L12 VPt$_{3}$, under biaxial strain of +2% in the (001) plane
functional: LDA (VWN)
magnetic moment: 0.32 μB per atom
lab value: unstrained VPt3 (Pm-3m): saturation moment per atom = 0.025 μB (4.2 K, high-field magnetization to 150 kOe)

beta-O (R-3m), at 0.5 GPa
functional: r2SCAN+D3(BJ)
magnetic moment: 1.00 μB per atom

CrFe2Al (F-43m)
functional: DFT (PBEsol)
remark: doubtful
magnetic moment: 0.66 μB per atom
lab value: CrFe2Al (L2_1, Fm-3m): saturation moment per atom = 0.417 μB

FeSi$_{5}$ (I4/mcm), lattice fixed to that of FeGa$_{5}$
functional: DFT-LDA
magnetic moment: 0.29 μB per atom

rutile-type nickel difluoride
functional: r2SCAN meta-GGA
magnetic moment: 0.00 μB per atom

Cr2TiTe2Se2 (Cm), -1.5% uniaxial strain along [100], other dimensions held
functional: DFT (PBEsol)
magnetic moment: 0.91 μB per atom

Mn$_{5}$CuGe$_{2}$ (Amm2), -3% uniaxial deformation along [010], cell otherwise fixed
functional: r2SCAN meta-GGA
magnetic moment: 1.90 μB per atom

Ba$_{2}$UCuO$_{6}$ (I4/mmm)
functional: r2SCAN+SOC
magnetic moment: 0.10 μB per atom